crystal & space group & system & theory & remark & result & measured \\
\hline
SnSi$_3$ & Pmn2$_1$ & - & DFT-HSE06 & - & calculated lowest direct bandgap 0.823 eV & - \\
ThNi$_2$Ge$_2$ & I4/mmm & +1.5% biaxial strain in the (001) plane & DFT-PBEsol & without LO-TO splitting & highest phonon wavenumber at q = 0 (without LO–TO splitting) 249 cm-1 & - \\
Ge2ZrTiO6 & P4/mmm & at 2 GPa & mBJ & - & calculated lowest direct bandgap 2.505 eV & - \\
Cd$_5$ZnS$_6$ & R3 & -3% biaxial strain in the (0001) plane, other dimensions held & PBE0@PBE & - & calculated lowest direct bandgap 3.058 eV & - \\
TaPtSi & F-43m & - & MACE-MPA-0 (machine-learned potential) & - & arithmetic mean of the Voigt and Reuss shear moduli 18.28 GPa; polycrystalline Young's modulus (Hill) 53.53 GPa; stiffness matrix element C11 294.8 GPa; stiffness matrix element C12 226.0 GPa; stiffness matrix element C44 11.63 GPa; ν (Hill average) 0.464 & - \\
Zn2PbGeO6 & R3 & - & DFT-PBE & without LO-TO splitting & highest phonon wavenumber at q = 0 (without LO–TO splitting) 589 cm-1 & - \\
Li2ZrWO6 & R3 & - & DFT-PBEsol & - & atomic volume 11 Å³ per atom & - \\
HfSnTe4 & P-4m2 & - & MACE-MPA-0 (machine-learned potential) & doubtful & atomic volume 31 Å³ per atom & - \\
3R-MoS$_2$ & - & - & DFT-PBE & - & hole effective mass (harmonic mean over directions) 0.681 m0 & MoS2 (2H, P63/mmc): hole mass 0.8 m_e (in the basal plane, 20 K, ARPES) \\
LaAgOSe & P3m1 & - & DFT-PBEsol & - & atomic volume 23 Å³ per atom & - \\
TiSiC$_2$ & P6$_3$mc & - & DFT-PBEsol & - & cell length a 3.226 Å; cell length c 10.29 Å; calculated density 3.580 g/cm^3; average nearest-neighbor distance 1.916 Å; shortest C–neighbor distance in the first coordination shell 1.880 Å; longest C–X distance (X = first-shell neighbor) 2.105 Å & - \\
ScInN$_2$ & P$\bar{4}$m2 & - & PET-OMat-S+D3(BJ) (machine-learned potential) & - & bulk modulus B$_0$ 132 GPa & - \\